MACE-MPA-0 (machine-learned potential) gives Na₂LiFeH₆ (No. 164) a V/N of 11 Å³ per atom.
PBEsol+SOC predicts that CrB2 (Cmmm) (spins up-up-down-down) has a largest local spin magnetic moment μ_spin of 1.143 μB, a largest magnitude of the atomic orbital moment μL of 0.015 μB and a total energy with respect to the solution started from parallel spins of -29.63 meV per Cr atom. In experiments on CrB2 (hexagonal C32 (AlB2-type), P6/mmm), the ordered moment is 0.5 μB (single crystal, for Cr, neutron scattering).
HSE predicts that C₂₆H₁₈N₄Ni (No. 36) (under 1 GPa pressure) has a calculated minimum direct energy gap of 2.171 eV.
r²SCAN gives Ni₂AgCu₂Al₅ (No. 12) (+2.4% (010) biaxial strain) a longest Ni bond length in the first coordination shell of 2.854 angstrom and a strain along the (010) plane normal of -1.519 %.
LDA predicts that orthorhombic Cu₂GeSe₃ (remark: doubtful: it includes the strain energy of another functional's geometry) has a formation energy from the elements of -0.2 eV atom⁻¹. In experiments on Cu2GeSe3 (Imm2), the formation enthalpy is -0.3004 eV/atom (298 K, EMF).
MEAM (force field) predicts that FeCo₂Ni (No. 119) has a single-crystal elastic constant C44 of 100.1 GPa, a ν (Hill average) of 0.327, a vL (polycrystal) of 6.072 km/s, a S-wave velocity of the polycrystalline material of 3.080 km/s and a ΘD (elastic) of 458.1 K.
PET-MAD-S 1.6 (machine-learned potential) gives NaLiRaSnTe₄ (No. 82) a single-crystal elastic constant C44 of 9.12 GPa, a ν (Hill average) of 0.314, a vL (polycrystal) of 2.640 km/s, a S-wave velocity of the polycrystalline material of 1.376 km/s and a ΘD (elastic) of 137.7 K.
GGA-PBEsol predicts that ZrRuCo4 (F-43m) (+2% biaxial strain in the (001) plane, other dimensions held) has a nearest-neighbor distance averaged over all atoms of 2.513 angstrom, a distance from cobalt to the closest atom in its first coordination shell of 2.378 angstrom and a longest Co bond length in the first coordination shell of 2.411 angstrom.